Computed values

TlY₂CuSe₄ (R3m, rhombohedral) / HSE06 hybrid DFT / computed direct band gap: 2.17 eV
ThTeBr₂ (Cmc2₁, orthorhombic) / r2SCAN+rVV10 / atomic volume: 33 Å3/atom
NaBa₃SbO₆ (R3̄c, rhombohedral) / DFT-LDA / atomic volume: 16 Å3/atom
kieserite-type MgSeO₄·H₂O / r2SCAN meta-GGA / density: 3.18 g/cm3 / energy above the convex hull of competing phases: -22 meV atom⁻¹ / cohesive energy per atom: 3.99 eV atom⁻¹
LaScSe₃ (Pnma, orthorhombic) / r2SCAN meta-GGA / density: 5.39 g/cm3 / energy above the convex hull of competing phases: -10 meV atom⁻¹ / cohesive energy per atom: 5.29 eV atom⁻¹
Sb(PO4)F2 (P4/n) / r2SCAN meta-GGA / formation energy per atom: -2.2 eV atom⁻¹
PtGa₄ (P4/mmm, tetragonal) / r2SCAN meta-GGA / density: 8.28 g/cm3 / energy above the convex hull of competing phases: 50 meV atom⁻¹ / cohesive energy per atom: 3.74 eV atom⁻¹ / DOS(EF): 0.32 per eV per atom
defect chalcopyrite cadmium thiogallate (I4̄, tetragonal) / r2SCAN meta-GGA / atomic volume: 23 Å3/atom; vs measured: volume = 22.37 Å³/atom (diffraction)
Hf₂ON₂ (Ibca, orthorhombic) / r2SCAN meta-GGA / computed bandgap: 2.4 eV
LiGaTiS₄ (I4̄, tetragonal) / G₀W₀@r2SCAN / bandgap calculated with G0W0: 2.86 eV
L21 Pd₂ZrSn / r2SCAN meta-GGA / density: 9.80 g/cm3 / cohesive energy per atom: 5.04 eV atom⁻¹ / DOS(EF): 0.408 per eV per atom
CuGaSe₂ (dopant: Be, doping density: 10^20.25/cm³, growth: 950 °C at anion share 1 and Cu share 1) / VASP (PBEsol with hybrid band edges) / common logarithm of the number of holes per cubic centimeter: 18.55 / log₁₀(compensating charge density/cm⁻³): 20.59 / dopant chemical potential relative to saturation: -0.197 eV
NaRu6P4 (P-6m2), (10-11) surface / PET-MAD (on structures that it relaxed, not DFT) / energy barrier for dissociating gaseous N₂ on the surface from a machine learning force field (MLFF), with structures optimised by the same model: 0.36 eV / ΔE‡(N₂* dissociation, MLIP//MLIP): 1.44 eV
ZrCo₂SiC (Cmcm, orthorhombic) / r2SCAN meta-GGA / net magnetization: 0.0 μB/atom
BiZnO₂Cl (P4mm, tetragonal) / r2SCAN+D4 / net magnetization: 0.0 μB/atom
Ti₂CH₂ (P3̄m1, trigonal) / r2SCAN meta-GGA / atomic volume: 8 Å3/atom